Computed values

1. Zr8Ni (I4/mmm, tetragonal): DFT-r2SCAN volume 21.4 A^3/atom
2. VCrCl4I2 (C2/m, monoclinic): HSE12 (remark: not the ground state) total magnetic moment per atom 0.62 μB/atom
3. Zr6PdSe2, (10-10) film, about 13 Å thick (on the ordered crystal's own axes): DFT-HSE06 workfunction 3.67 eV
4. W7Mo (R-3m, rhombohedral), neutral molybdenum-site vacancy, supercell of 32 atoms: r2SCAN+D3(BJ)+SOC (remark: doubtful) DOS within ~0.4 eV of E_F 0.401 states/eV per atom
5. NiBiTe (Pmn21, orthorhombic), (100) facet, thickness t = 11.9 Å: DFT-PBEsol workfunction 4.54 eV
6. ThCr2Si2-type TbFe2Ge2: HSEsol (remark: doubtful: the run may have ended in a false, metastable or unconverged electronic or spin state) total magnetic moment per atom 2.26 μB/atom [measured: saturation moment per atom = 1.7 μB (in a saturating field, along c, 2 K, SQUID magnetisation at 70 kOe)]
7. Ta5NbS8 (Pm, monoclinic): PET-MAD-S 1.6 (machine-learned potential) VRH shear modulus G 62.37 GPa, Hill-averaged Young's modulus 153.1 GPa, ω_max(Γ) of the simulation cell 401.9 cm-1, alloy formation enthalpy from the P63/m parent compounds Nb3S4 and Ta3S4 -0.706 meV atom⁻¹, Poisson's ratio (Voigt–Reuss–Hill average) 0.227, polycrystalline longitudinal sound velocity 4.772 km s⁻¹
8. LiTl2SbCl6 (C2/m, monoclinic), antimony-site tin, 1 of 4 replaced: DFT-r2SCAN ΔE_sub -0.14 eV
9. γ-Nb4N3, niobium-site gold (5-fold site), 1 of 20 replaced: PET-OMat-S (machine-learned potential) ΔE_sub 2.91 eV
10. MgZr2Ti (P4/mmm), neutral Zr-on-Ti antisite, 36-atom cell, from the pure elements: DFT-PBEsol ΔE_f 0.17 eV
11. aluminium selenide (P3m1, trigonal): HSE06+D3(BJ) theoretical E_g 2.18 eV [measured: Al2Se3 (α): band gap = 3.1 eV]
12. Ti9Al4Ga2 (Cm, monoclinic): DFT-PBEsol total magnetic moment per atom 0.15 μB/atom
13. zircon-type yttrium orthovanadate, yttrium-site gold, 1 of 6 replaced: DFT-HSE06 theoretical widest DOS gap near the Fermi level E_F 2.238 eV, theoretical energy separation between the highest filled and lowest empty states 1.771 eV [measured: undoped YVO4 (I41/amd): optical gap = 4.0 eV (approximate absorption edge)]
14. TiMo2Ge6 (C222, orthorhombic): optB86b-vdW DOS within ~0.4 eV of E_F 0.411 states/eV per atom
15. Hf2ZrS4Se2, sheet: DFT-PBEsol E_vac − E_CBM 5.17 eV
16. CsAgSnCl6 (P312), (11-20) surface, 13.6 Å film: DFT-PBEsol E_vac − E_CBM 4.73 eV